{"compound": "BFO", "space_group": "R3m", "method": "DFT-r2SCAN", "net magnetization [Bohr magnetons per atom]": 0.0, "experiment": "BiFeO3 (perovskite): saturation moment per atom 0.01 μB (in a saturating field, 5 K, weak ferromagnetism of canted antiferromagnet, epitaxial film, SQUID magnetometry)"}
{"compound": "C₂SiZr", "space_group": "P3m1", "method": "DFT-PBEsol", "m_h* (harmonic average over directions) [mₑ]": 1.153}
{"compound": "HfTi3O8", "space_group": "P2", "system": "+2.25% biaxial strain in the (001) plane", "method": "GLLB-SC", "calculated E_g^dir [eV]": 4.813}
{"compound": "AuPd₅Sn₂", "space_group": "Amm2", "method": "PET-OMat-S (machine-learned potential)", "E_f [eV per atom]": -0.4}
{"compound": "O₆SnSr₂Zr", "space_group": "P4/mmm", "method": "vdW-DF-cx", "calculated E_g^dir [eV]": 3.666}
{"compound": "B1 lithium bromide", "method": "DFT-PBE", "remark": "without LO-TO splitting", "top zone-centre optical mode [1/cm]": 143, "experiment": "LiBr (Fm-3m): highest zone-centre phonon 171 cm⁻¹ (film, 295 K, far-infrared transmission minimum)"}
{"compound": "NaBiS2", "space_group": "R-3m", "system": "+2% uniaxial strain along [11-20]", "method": "DFT-PBEsol", "cell parameter along the c axis [Å]": 20.04, "volumetric mass density [g/cm^3]": 5.193, "average nearest-neighbor distance [Å]": 2.839, "shortest bond length from S to its first coordination sphere [Å]": 2.819, "distance from S to its farthest first-shell neighbor [Å]": 2.926, "average strain perpendicular to the loading direction [%]": -0.567}
{"compound": "CuZr", "space_group": "Pm-3m", "method": "LAK", "E_f [eV per atom]": 0.0}
{"compound": "cubic PTO", "system": "at 8 GPa", "method": "MS2", "calculated E_g^dir [eV]": 1.806}
{"compound": "Co₂RuSi", "space_group": "Fm-3m", "method": "DFT-r2SCAN", "DOS within ~0.2 eV of E_F [states/eV per atom]": 0.502, "Fermi velocity averaged over the Fermi surface [10⁵ m/s]": 5.150, "spin polarization ratio near the Fermi energy [%]": -27.43, "highest spin magnetic moment among all atomic sites [Bohr magnetons]": 1.704}
{"compound": "WSTe", "space_group": "R3m", "method": "HSE06@PBE", "calculated energy gap [eV]": 0.9}
{"compound": "ordered Ge₀.₇₅Sn₀.₂₅S₂", "space_group": "P-4m2", "system": "at the lattice parameters of Hf₃SnS₈", "method": "rev-vdW-DF2", "DOS within ~0.4 eV of E_F [states/eV per atom]": 0.410}
{"compound": "MgO₄SnZn₂", "space_group": "P-42m", "system": "at 8 GPa", "method": "WC", "remark": "doubtful", "m_h* (harmonic average over directions) [mₑ]": 1.605}
{"compound": "Sr2TiMnO6", "space_group": "P4/mmm", "system": "+2% uniaxial strain along [100]", "method": "DFT-PBEsol", "remark": "not the ground state", "net magnetization [Bohr magnetons per atom]": 0.3}
{"compound": "Mg3VN3", "space_group": "Cmcm", "method": "WC", "m_e* [mₑ]": 0.20}
{"compound": "KLiO₆Ta₂", "space_group": "R3", "system": "at 6 GPa", "method": "revPBE", "V/N [A^3/atom]": 12}